First-principles data

CdAl4Sb2As2Se (Pm) by GGA-PBEsol → strong-absorption onset (α = 10 μm⁻¹) 2.170 eV, optical reflectance for 589 nm light 36.41 %, real part of the complex refractive index at 589 nm 4.000, absorption index k at 589 nm 0.402, real part of the complex refractive index at 193 nm 1.020, absorption index k at 193 nm 2.274
Mo₂PbCa₃O₁₀ (Pmm2) by rev-vdW-DF2 → strong-absorption onset (α = 10 μm⁻¹) 2.777 eV, optical reflectance for 589 nm light 15.77 %, real part of the complex refractive index at 589 nm 2.317, absorption index k at 589 nm 0.000, real part of the complex refractive index at 193 nm 2.200, absorption index k at 193 nm 1.232
TiCuCsSe₃ (P2₁/m) by GGA-PBEsol → strong-absorption onset (α = 10 μm⁻¹) 1.170 eV, optical reflectance for 589 nm light 34.51 %, real part of the complex refractive index at 589 nm 2.975, absorption index k at 589 nm 1.540, real part of the complex refractive index at 193 nm 1.784, absorption index k at 193 nm 1.600
ordered Sn₂HgSe₀.₅STe₁.₅ (Pm) by GGA-PBEsol → strong-absorption onset (α = 10 μm⁻¹) 0.954 eV, optical reflectance for 589 nm light 51.27 %, real part of the complex refractive index at 589 nm 4.136, absorption index k at 589 nm 2.752, real part of the complex refractive index at 193 nm 1.221, absorption index k at 193 nm 1.944
LuScInF7 (Immm) by N12 → strong-absorption onset (α = 10 μm⁻¹) 4.765 eV, optical reflectance for 589 nm light 7.086 %, real part of the complex refractive index at 589 nm 1.726, absorption index k at 589 nm 0.000, real part of the complex refractive index at 193 nm 1.400, absorption index k at 193 nm 0.314
ordered CdS₀.₇₅Se₀.₂₅ (Cm) by HSE → strong-absorption onset (α = 10 μm⁻¹) 3.488 eV, optical reflectance for 589 nm light 17.99 %, real part of the complex refractive index at 589 nm 2.462, absorption index k at 589 nm 0.151, real part of the complex refractive index at 193 nm 2.732, absorption index k at 193 nm 1.306 [experiment: CdS0.75Se0.25 (alloy, P63mc): refractive index = 2.32 (film, transmission)]
Cs2CuAuCl6 (I4/mmm) by GGA-PBEsol → strong-absorption onset (α = 10 μm⁻¹) 0.466 eV, real part of the complex refractive index at 589 nm 1.243, real part of the complex refractive index at 193 nm 2.173, absorption index k at 193 nm 0.381
TaKO₃ (Pm3̄m) by r²SCAN → strong-absorption onset (α = 10 μm⁻¹) 3.449 eV, real part of the complex refractive index at 589 nm 2.338, absorption index k at 589 nm 0.000, real part of the complex refractive index at 193 nm 1.995 [experiment: refractive index = 2.24 (cubic perovskite, single crystal, paraelectric phase)]
ordered ZnS₀.₂₅Te₀.₇₅ (Cm) by HSE → strong-absorption onset (α = 10 μm⁻¹) 3.402 eV, optical reflectance for 589 nm light 24.60 %, real part of the complex refractive index at 589 nm 2.963, absorption index k at 589 nm 0.117, real part of the complex refractive index at 193 nm 1.948, absorption index k at 193 nm 2.800
Ba₃As₂S₈ (P3̄m1) by HSE → strong-absorption onset (α = 10 μm⁻¹) 3.973 eV, optical reflectance for 589 nm light 16.32 %, real part of the complex refractive index at 589 nm 2.356, absorption index k at 589 nm 0.000, real part of the complex refractive index at 193 nm 2.893, absorption index k at 193 nm 1.276
InSb2O4Cl (P4/mmm) by r²SCAN → strong-absorption onset (α = 10 μm⁻¹) 3.604 eV, optical reflectance for 589 nm light 18.87 %, real part of the complex refractive index at 589 nm 2.535, absorption index k at 589 nm 0.035, real part of the complex refractive index at 193 nm 2.053, absorption index k at 193 nm 1.885
In₂GaN₃ (Cc) by r²SCAN → strong-absorption onset (α = 10 μm⁻¹) 2.263 eV, optical reflectance for 589 nm light 20.26 %, real part of the complex refractive index at 589 nm 2.553, absorption index k at 589 nm 0.427, real part of the complex refractive index at 193 nm 2.284, absorption index k at 193 nm 1.268
BaBiCuS3 (Cmcm) by HSE → strong-absorption onset (α = 10 μm⁻¹) 2.954 eV, optical reflectance for 589 nm light 24.81 %, real part of the complex refractive index at 589 nm 2.985, absorption index k at 589 nm 0.000, real part of the complex refractive index at 193 nm 1.940, absorption index k at 193 nm 2.348
SnZn₂Se₄ (P4̄2m) by HSEsol → strong-absorption onset (α = 10 μm⁻¹) 2.660 eV, optical reflectance for 589 nm light 23.20 %, real part of the complex refractive index at 589 nm 2.847, absorption index k at 589 nm 0.173, real part of the complex refractive index at 193 nm 2.285, absorption index k at 193 nm 1.778
MgTe (Fm-3m) by M06-SX → strong-absorption onset (α = 10 μm⁻¹) 3.301 eV, optical reflectance for 589 nm light 24.35 %, real part of the complex refractive index at 589 nm 2.948, absorption index k at 589 nm 0.000, real part of the complex refractive index at 193 nm 2.117, absorption index k at 193 nm 2.887
PbHg₂BeS₄ (P4̄2m) by r²SCAN → strong-absorption onset (α = 10 μm⁻¹) 1.800 eV, optical reflectance for 589 nm light 26.31 %, real part of the complex refractive index at 589 nm 3.045, absorption index k at 589 nm 0.409, real part of the complex refractive index at 193 nm 2.028, absorption index k at 193 nm 1.554
ordered Ga₀.₂₅Al₀.₇₅P (Pmm2), neutral antisite aluminum on the gallium sublattice (Al_Ga), in-plane biaxial strain of -0.75%, (100) orientation (pseudocubic {110}), 32-atom simulation cell by GGA-PBEsol → strong-absorption onset (α = 10 μm⁻¹) 3.143 eV, optical reflectance for 589 nm light 30.09 %, real part of the complex refractive index at 589 nm 3.430, absorption index k at 589 nm 0.007, real part of the complex refractive index at 193 nm 1.003, absorption index k at 193 nm 2.618
AgLiCs₂Br₃Cl (P4mm) by r²SCAN → strong-absorption onset (α = 10 μm⁻¹) 4.543 eV, optical reflectance for 589 nm light 8.349 %, real part of the complex refractive index at 589 nm 1.813, absorption index k at 589 nm 0.000, real part of the complex refractive index at 193 nm 2.336, absorption index k at 193 nm 0.400
ZnCu₂SiS₂Te₂ (Fmm2) by GGA-PBEsol → strong-absorption onset (α = 10 μm⁻¹) 1.849 eV, optical reflectance for 589 nm light 33.06 %, real part of the complex refractive index at 589 nm 3.536, absorption index k at 589 nm 0.744, real part of the complex refractive index at 193 nm 1.939, absorption index k at 193 nm 2.232
ordered Sn₀.₅Si₀.₅ (P2₁) by r²SCAN → strong-absorption onset (α = 10 μm⁻¹) 1.269 eV, optical reflectance for 589 nm light 59.02 %, real part of the complex refractive index at 589 nm 5.809, absorption index k at 589 nm 3.216, real part of the complex refractive index at 193 nm 0.757, absorption index k at 193 nm 2.426
CsTl3Cd2Ti2O8 (P-4) by mBJ → strong-absorption onset (α = 10 μm⁻¹) 3.748 eV, optical reflectance for 589 nm light 12.44 %, real part of the complex refractive index at 589 nm 2.090, absorption index k at 589 nm 0.000, real part of the complex refractive index at 193 nm 2.054, absorption index k at 193 nm 1.136
ordered K₀.₅Na₀.₂₅Li₀.₂₅AgI₂ (P222) by GGA-PBEsol → strong-absorption onset (α = 10 μm⁻¹) 2.877 eV, optical reflectance for 589 nm light 17.69 %, real part of the complex refractive index at 589 nm 2.452, absorption index k at 589 nm 0.003, real part of the complex refractive index at 193 nm 2.027, absorption index k at 193 nm 1.411
ordered Rb₀.₅Na₂.₅As (P3m1) by HSE → strong-absorption onset (α = 10 μm⁻¹) 1.910 eV, optical reflectance for 589 nm light 27.53 %, real part of the complex refractive index at 589 nm 3.055, absorption index k at 589 nm 0.647, real part of the complex refractive index at 193 nm 0.795, absorption index k at 193 nm 1.524
cubic BAs (F4̄3m) by r2SCANh → strong-absorption onset (α = 10 μm⁻¹) 3.952 eV, optical reflectance for 589 nm light 26.30 %, real part of the complex refractive index at 589 nm 3.105, absorption index k at 589 nm 0.000, real part of the complex refractive index at 193 nm 5.162, absorption index k at 193 nm 3.819 [experiment: refractive index = 3.04 (at 908 nm, Fabry-Perot interference)]
Ag₂RaSiS₄ (I222) by r²SCAN → strong-absorption onset (α = 10 μm⁻¹) 3.346 eV, optical reflectance for 589 nm light 19.10 %, real part of the complex refractive index at 589 nm 2.553, absorption index k at 589 nm 0.007, real part of the complex refractive index at 193 nm 2.284, absorption index k at 193 nm 1.381
ZnTe (C222) by LDA → strong-absorption onset (α = 10 μm⁻¹) 2.134 eV, optical reflectance for 589 nm light 44.00 %, real part of the complex refractive index at 589 nm 4.901, absorption index k at 589 nm 0.428, real part of the complex refractive index at 193 nm 1.047, absorption index k at 193 nm 2.290 [experiment: ZnTe (cubic, point group -43m, F-43m): refractive index = 3.01 (single crystal, at 616 nm)]
TaInO₄ (I4₁md), neutral oxygen-site vacancy (V_O) (next to 1 In and 2 Ta), calculated in a cell of 24 atoms by r²SCAN → strong-absorption onset (α = 10 μm⁻¹) 2.510 eV, optical reflectance for 589 nm light 19.43 %, real part of the complex refractive index at 589 nm 2.575, absorption index k at 589 nm 0.057, real part of the complex refractive index at 193 nm 2.037, absorption index k at 193 nm 1.478
TeSeO₄ (Ima2) by r²SCAN → strong-absorption onset (α = 10 μm⁻¹) 3.480 eV, optical reflectance for 589 nm light 14.94 %, real part of the complex refractive index at 589 nm 2.260, absorption index k at 589 nm 0.000, real part of the complex refractive index at 193 nm 2.033, absorption index k at 193 nm 1.081
Sn₂Cu₂InYS₆ (C2) by HSE → strong-absorption onset (α = 10 μm⁻¹) 2.373 eV, optical reflectance for 589 nm light 31.29 %, real part of the complex refractive index at 589 nm 3.531, absorption index k at 589 nm 0.156, real part of the complex refractive index at 193 nm 2.183, absorption index k at 193 nm 2.059
Ba3SiO5 (P-43m) by r²SCAN → strong-absorption onset (α = 10 μm⁻¹) 5.407 eV, optical reflectance for 589 nm light 9.301 %, real part of the complex refractive index at 589 nm 1.878, absorption index k at 589 nm 0.000, real part of the complex refractive index at 193 nm 2.115, absorption index k at 193 nm 0.392
ordered Mg₀.₄Cd₀.₃Hg₀.₃S₀.₂Se₀.₈ (Pm) by TASK → strong-absorption onset (α = 10 μm⁻¹) 2.811 eV, optical reflectance for 589 nm light 19.03 %, real part of the complex refractive index at 589 nm 2.522, absorption index k at 589 nm 0.234, real part of the complex refractive index at 193 nm 2.285, absorption index k at 193 nm 0.732
Ta₂LuYO₈ (I4̄) by TASK → strong-absorption onset (α = 10 μm⁻¹) 5.879 eV, optical reflectance for 589 nm light 11.54 %, real part of the complex refractive index at 589 nm 2.029, absorption index k at 589 nm 0.000, real part of the complex refractive index at 193 nm 2.815, absorption index k at 193 nm 0.804